Computed values

r2SCAN+D3(BJ) predicts that Pb substituting for Ga (site 2 of 3) in In3Ga3S2Te4 in Cm (1 in 9) has a calculated largest gap near EF of 0.770 eV and a calculated energy gap between occupied and unoccupied states of 0.000 eV.

DD-RSH-CAM predicts that a Zr dopant on a Sr site in Sr2SnO4 in Cmce, orthorhombic (substituted fraction x = 1/8) has a calculated largest gap near EF of 4.013 eV and a calculated energy gap between occupied and unoccupied states of 4.013 eV. In experiments on undoped Sr2SnO4 (Cmce), the optical gap is 4.6 eV (roughly, at an unstated temperature, by optical absorption).

DD-r2SCANH predicts that Te substituting for Se in Mg3ZnSe4 in P-43m (12.5% Te) has a calculated largest gap near EF of 3.561 eV and a calculated energy gap between occupied and unoccupied states of 3.561 eV.

HSE06 gives a Ga dopant on a Cd site (next to 1 S and 3 Te) in Cd3S2Te in P63mc, hexagonal (substituted fraction x = 1/18) a calculated largest gap near EF of 0.450 eV and a calculated energy gap between occupied and unoccupied states of 0.000 eV.